At the rev-vdW-DF2 level, FeTe [Fm-3m] (remark: not the ground state) shows a net moment of 1.30 μB/atom.
According to rev-vdW-DF2, B₂N₃Sc [P3m1] has an energy of formation of -0.73 eV/atom.
According to DFT-PBE, Au₂P₂Pb [Cmcm] (+0.75% biaxial strain in the (010) plane) has a density of states within about 0.2 eV of the Fermi level of 0.345 states/eV per atom, an energy relative to the unstrained cell of 1.296 meV/atom and a mean in-plane stress, positive in tension of 1.208 GPa.
At the DFT-r2SCAN level, Hf₂N₄NbTi [R3m] shows a volume of 10.9 Å³/atom.
At the RPBE level, Br₆Cs₃Lu [Fm-3m] (at 0.5 GPa) (remark: doubtful) shows a hole mass (harmonic mean over directions) of 2.696 m_e.
At the WC level, Ba2ZrSnO6 [P4/mmm] (+1% uniaxial strain along [100], other dimensions held) shows a hole mass (harmonic mean over directions) of 1.361 m_e, an energy relative to the unstrained cell of 1.312 meV/atom and a uniaxial stress, positive in tension of 2.832 GPa.
According to DFT-PBEsol, HfS₈Sn₂V [C2/m] has a mean distance from the Hf site to its 6 nearest neighbours of 2.533 Å.
At the DFT-PBE level, As₂HfMg [R-3m] shows a volume of 21.0 Å³/atom.
According to r2SCAN+D3(BJ)-ATM, Ge₃N₄ [I-43d] has a volume of 11.2 Å³/atom.
At the r2SCAN+SOC level, a sheet of Sn2PNCl2 (remark: doubtful) shows an ionization energy of 5.96 eV.
According to PBE+D3(BJ), 3R-S₂W (-1.2% biaxial strain in the (0001) plane) has a strain normal to the (0001) plane of 0.611 %.
According to DFT-r2SCAN, C₂TiV [P4/mmm] (on the lattice of TiNbC2) has a density of states within about 0.2 eV of the Fermi level of 0.496 states/eV per atom and a mean Fermi velocity of 3.942 10⁵ m/s.
At the MACE-MPA-0+D3(BJ) (machine-learned potential) level, S₃SeTe₂Zn₆ [P3m1] (+1.6% biaxial strain in the (0001) plane) shows an energy relative to the unstrained cell of 3.949 meV/atom and a mean in-plane stress, positive in tension of 1.691 GPa.
At the DFT-r2SCAN level, Hf2CSi [Pmmn] (at 3 GPa) shows a longest distance from Hf to its first shell of neighbours of 2.261 Å and a change in volume of -1.838 %.
At the DFT-PBE level, Al₃La₂O₉Y [Cmmm] shows a mean electron mass of 0.55 m_e.
At the DFT-r2SCAN level, 3C-CGe (-1% biaxial strain in the (001) plane) shows a volume of 11.8 Å³/atom.
According to PET-OMAD-S (machine-learned potential), TaW [Cmme] (+1% biaxial strain in the (100) plane) has an energy relative to the unstrained cell of 3.042 meV/atom and a mean in-plane stress, positive in tension of 2.968 GPa.
According to DFT-PBEsol, Ni₇Pd [P2/m] (+3% biaxial strain in the (001) plane, other dimensions held) has a computed band gap of 0.00 eV.
At the MACE-MPA-0 (machine-learned potential) level, CdMn₂Te₄Zn [Pm] shows a bulk modulus of 38 GPa.
At the HSEsol level, B₂NP [P-4m2] (Pm order with 67% unlike pairs) (remark: doubtful: it includes the strain energy of another functional's geometry) shows an energy relative to the R3m order of -28.58 meV/atom.
At the DFT-PBEsol level, GeN₄Sn₂ [Pm] shows a computed band gap of 0.50 eV.
According to DFT-PBEsol, TiTa2Nb3N6 [P3m1] has a density of states within about 0.4 eV of the Fermi level of 0.301 states/eV per atom.
According to PBE+U, AuEuSn₂ [Cmcm] has a computed gap between filled and empty bands at the mesh's k-points, which can be wider than the band gap (0 if under 0.1 eV) of 0.00 eV.
At the PET-MAD-S 1.6 (machine-learned potential) level, B1 CdO (at 8 GPa) shows a volume of 12.4 Å³/atom. In experiments on CdO (Fm-3m) at ambient pressure, the volume is 12.95 Å³/atom (diffraction).